Calculated properties

At the DFT-r2SCAN level, Ta2NiP (P21/m) shows a net magnetic moment μ of 0.00 μB per atom. At the DFT-r2SCAN level, Mg3Ni2Si2 (Immm) shows a net magnetic moment μ of 0.00 μB per atom. According to DFT-r2SCAN, Li7O2BrCl2 (I4/mmm) has a net magnetic moment μ of 0.00 μB per atom. According to r²SCAN+rVV10, hexagonal GeSb4Te7 (P-3m1) has a net magnetic moment μ of 0.00 μB per atom. At the r²SCAN+rVV10 level, LiMgPtSb (F-43m) shows a net magnetic moment μ of 0.00 μB per atom. At the DFT-r2SCAN level, Pd5HgAs (P4/mmm) shows a net magnetic moment μ of 0.00 μB per atom. At the DFT-r2SCAN level, HfMnSb2 (P-3m1) shows a net magnetic moment μ of 1.07 μB per atom. According to DFT-HSE06, Ba2MgH6 (P-3m1) has a net magnetic moment μ of 0.00 μB per atom. According to DFT-r2SCAN, ZrMnP (Pnma) (remark: the magnetic order is undecided) has a net magnetic moment μ of 0.70 μB per atom. Experiment gives ZrMnP (Pnma) a saturation moment per atom of 0.6333 μB (orthorhombic TiNiSi-type, single crystal, 50 K, magnetometry). According to r²SCANh, Y8Ti4Sn3SiO28 (P2/m) has a net magnetic moment μ of 0.00 μB per atom. According to DFT-r2SCAN, NaCu2Ga (R-3m) has a net magnetic moment μ of 0.00 μB per atom. According to DFT-r2SCAN, Fe14InSi (P4/mmm) has a net magnetic moment μ of 2.34 μB per atom. At the r²SCAN+rVV10 level, RbInBi (P4/nmm) shows a net magnetic moment μ of 0.00 μB per atom. According to r²SCAN+D4, telluronevskite (Bi3TeSe2) (P-3m1) has a net magnetic moment μ of 0.00 μB per atom. At the DFT-r2SCAN level, CaY2O4 (Cmcm) shows a net magnetic moment μ of 0.00 μB per atom. According to r²SCAN+rVV10, anti-Ruddlesden–Popper Ca4As2O has a net magnetic moment μ of 0.00 μB per atom. At the r²SCAN+U level, Zn2CoTeO6 (R3) shows a net magnetic moment μ of 0.00 μB per atom. According to B3LYP, RbBa7W8O32 (P1) has a net magnetic moment μ of 0.02 μB per atom. According to r²SCAN+rVV10, MgCd3Se4 (I-42m) has a net magnetic moment μ of 0.00 μB per atom. According to r²SCAN+rVV10, tetragonal NaTaO3 has a net magnetic moment μ of 0.00 μB per atom. According to DFT-r2SCAN, GdHg5 (Cmmm) has a net magnetic moment μ of 0.00 μB per atom. At the DFT-r2SCAN level, Nb6Mo5Os (Immm) shows a net magnetic moment μ of 0.00 μB per atom. At the DFT-r2SCAN level, Sc4Ga3Si (Pmm2) (remark: the magnetic order is undecided) shows a net magnetic moment μ of 0.07 μB per atom. According to DFT-r2SCAN, Hf6C (P-31m) has a net magnetic moment μ of 0.00 μB per atom. According to DFT-r2SCAN, YZn12 (I4/mmm) has a net magnetic moment μ of 0.00 μB per atom. At the HSE06+D3 level, Dy2Se3 (Pnma) (remark: 4f moments left out) shows a net magnetic moment μ of 0.00 μB per atom. At the DFT-r2SCAN level, ZrTi2N (Cmmm) shows a net magnetic moment μ of 0.00 μB per atom. According to DFT-HSE06, Sr2WO5 (Pnma) has a net magnetic moment μ of 0.00 μB per atom. According to DFT-r2SCAN, SrPtTeO6 (P312) has a net magnetic moment μ of 0.00 μB per atom. According to DFT-r2SCAN, Co6AlSi (P4/mmm) has a net magnetic moment μ of 1.13 μB per atom. At the DFT-r2SCAN level, Ni3Pt4Al (I4/mmm) shows a net magnetic moment μ of 0.41 μB per atom. At the DFT-r2SCAN level, L12 ScIn3 shows a net magnetic moment μ of 0.00 μB per atom.